Calculated properties

| crystal | space group | case | functional | calculated bandgap [eV] | measured |
|---|---|---|---|---|---|
| rock-salt PbSe | Fm-3m | - | hybrid DFT (HSE06) | 0.90 | band gap 0.28 eV (300 K, direct) |
| delta-hafnium nitride (001) | - | 6.7 Å film | DFT (PBEsol) | 0.00 | bulk HfN (Fm-3m): band gap 0 eV (a metal, no gap) |
| Zn₆As₃BrCl₂ | P31m, trigonal | - | DFT (PBEsol) | 0.00 | - |
| Sc₂Ge₂Se₂S₃ | P3m1, trigonal | - | DFT (LDA) | 0.82 | - |
| rutile HfO2 | P42/mnm | (110) surface, 6.9 Å film | revPBE | 4.08 | HfO2 (phase not stated): band gap 5.6 eV (approximate, gate dielectric) |
| B1 strontium sulfide (110) | - | 8.5 Å film | HSE06@PBE | 3.14 | bulk SrS (Fm-3m): band gap 4.1 eV |
| AlGaPAs | Pmc2₁, orthorhombic | - | DFT (PBEsol) | 1.01 | - |
| AgBiPCl | R3m, rhombohedral | atomically thin sheet, 2 layers | rev-vdW-DF2 | 0.00 | - |
| Sn2SeS3 | P-3m1 | sheet, 3 layers | PBE0@PBE | 2.59 | - |
| Mg₃SeTe₂ | P6₃mc, hexagonal | - | HSE06@PBE | 2.64 | - |
| Al₆AsP₂Sb₃ | P31m, trigonal | - | DFT (PBEsol) | 0.25 | - |
| corundum-type gallium oxide (0001) | - | 4.5 Å film | DFT (PBEsol) | 2.40 | bulk Ga2O3 (α, corundum, R-3c): band gap 5.1 eV |
| 3R-MoS2 | R3m | sheet, 1 layer | DFT (LDA) | 1.60 | - |
| NiCoS₂ (101̄0) | P3̄m1, trigonal | 5.8 Å film | DFT (PBEsol) | 0.00 | - |
| BaSrHfZrO₆ | Pmmm, orthorhombic | - | HSE06@PBE | 5.28 | - |
| TaAsCl | R3m, rhombohedral | atomically thin sheet, 2 layers | rev-vdW-DF2 | 0.00 | - |